Computed values

Crystal; Space group; System; Method; Atomic volume [Å3/atom]; experiment
chalcopyrite AgAlSe2; I-42d; -; PET-MAD-S 1.6 (machine-learned potential); 24.6; volume = 23.83 Å³/atom (diffraction)
TiHfSi4; F222; +2.4% biaxial strain parallel to (001); r²SCAN; 15.6; -
Ir6WNb; P-6m2; -; PET-OMAD-S (machine-learned potential); 14.4; -
FeAl5; P-62m; -; optB88-vdW; 14.4; -
AlGa4As5; I-4; +1% biaxial strain parallel to (001); r²SCAN; 23.0; -
ReO3-type uranyl oxide; -; -; r²SCAN; 17.7; volume = 18.06 Å³/atom (diffraction)
Rh2MnZr; P4/mmm; -; r²SCAN; 15.8; -
Hf2Ga2O7; C2/m; -; MACE-MPA-0 (machine-learned potential); 12.7; -
MnNaRbF5; Pmmm; -; GGA-PBEsol; 16.6; -
Co3V; P6_3/mmc; -1.5% biaxial strain parallel to (0001); r²SCAN; 10.3; unstrained Co3V (P6/mmm): volume = 11.21 Å³/atom (diffraction)
Mn2CrSe6; C2/m; -; rev-vdW-DF2; 20.0; -
Au4Pd3Hf2; C2/m; +0.8% strain applied along the [010] axis; GAM; 17.8; -
MgAuB4; P6/mmm; -; WC; 9.9; -
alpha2-trititanium aluminide; -; -; r²SCAN; 16.6; volume = 16.72 Å³/atom (300 K, diffraction)
Pd3Rh; Cmmm; -; HSE06; 14.5; -
Co2AsO6; P-31m; -; r²SCAN; 8.5; -
La3Zr3Pd8; R3; -; PET-OMAD-S (machine-learned potential); 20.1; -
La4As2SSe2; C2/m; -2% strain applied along the [010] axis; GGA-PBEsol; 26.9; -
Pb2Ba7Li2P12O40; P-1; -; vdW-DF-cx; 13.9; volume = 14.33 Å³/atom (296 K, diffraction)
C2H2BClF3N; P-1; at p = 1 GPa; r²SCAN+D3(BJ); 11.4; C2H2BClF3N (P-1) at ambient pressure: volume = 12.98 Å³/atom (173 K, diffraction)
Sn4SiCGe4; P1; at p = 4 GPa; GGA-PBEsol; 22.5; -
W2Nb3; C2/m; -; HSE06; 16.9; -
Cu4MnS5; I-4; +2% biaxial strain parallel to (001); MACE-MPA-0 (machine-learned potential); 18.1; -
Cd2Mg2S3Se; R3m; -; r²SCAN; 24.8; -
InScN2; P-6m2; -; GGA-PBEsol; 13.9; -
Ga3In3AsN5; Pm; -; PET-MAD-S 1.6 (machine-learned potential); 15.6; -
Ru2MgCa2; Immm; -; PET-OMat-S (machine-learned potential); 22.1; -
CuCs5O2Te; P4/mmm; -; SevenNet-0 (machine-learned potential); 38.3; -
TaNa3Se4; I-42m; -; HSEsol; 31.7; -
In2Ga2PSb3; P3m1; -; OFR2; 29.2; -
MgVF6; Fm-3m; -; GGA-PBEsol; 13.9; -
Sr3BaO3; Imm2; -1% biaxial strain parallel to (001); HSE06; 27.5; -